Computed values

- Fe8Co2Si (#12): r2SCAN total magnetic moment per atom 2.14 μB per atom
- Hf8C4N (#166), point defect Bi_Hf (3-fold site), 1-in-16 replacement: PBEsol near-Fermi-level density of states (DOS, window half-width ≈ 0.4 eV) 0.414 states/eV per atom
- MnIn2SnO6 (#146), neutral point defect H_i, 40-atom supercell: PBEsol+DMFT largest screened d-shell local moment in the paramagnetic phase 4.838 μ_B, largest instantaneous d-shell moment m_inst 4.855 μ_B
- GeSi2C3 (#8), neutral point defect Ge_C (site 1 of 3), 54-site supercell, all Δμ = 0 relative to the elemental phases: PBEsol energy of formation 1.69 eV
- HfTi4MoN6 (#12), (1 0 0) face, 4.5 Å thick: HSE06 calculated band-gap energy 0.00 eV
- PdAu2Sn6 (#12): vdW-DF-cx near-Fermi-level density of states (DOS, window half-width ≈ 0.2 eV) 0.408 states/eV per atom
- BaAg2CuF8 (#82): r2SCAN lattice constant a 5.966 Å, lattice constant c 9.403 Å
- Ta2AgAl3 (#194), (10-10) face, 13.4 Å thick: HSE06 (remark: doubtful: it includes the strain energy of another functional's geometry) surface energy per unit area 2.19 J m⁻²
- CuSiO3 (#51): evGW@r2SCAN (remark: not the ground state; doubtful) calculated largest energy gap near the Fermi level 6.386 eV [experiment: CuSiO3 (dehydrated dioptase, R-3): band gap = 3.52 eV (powder, 300 K, UV-VIS reflectance)]
- Zn2SnSe4 (#111): SOGGA11 conduction-band effective mass 0.22 m_e
- Ti8C3N4 (#12), neutral point defect V_Ti (next to 3 C and 2 N), 30-atom supercell: optB88-vdW near-Fermi-level density of states (DOS, window half-width ≈ 0.4 eV) 0.333 states/eV per atom
- MgAgSn (#216), (1 1 0) face, 18.2 Å thick: HSE06 calculated band-gap energy 0.00 eV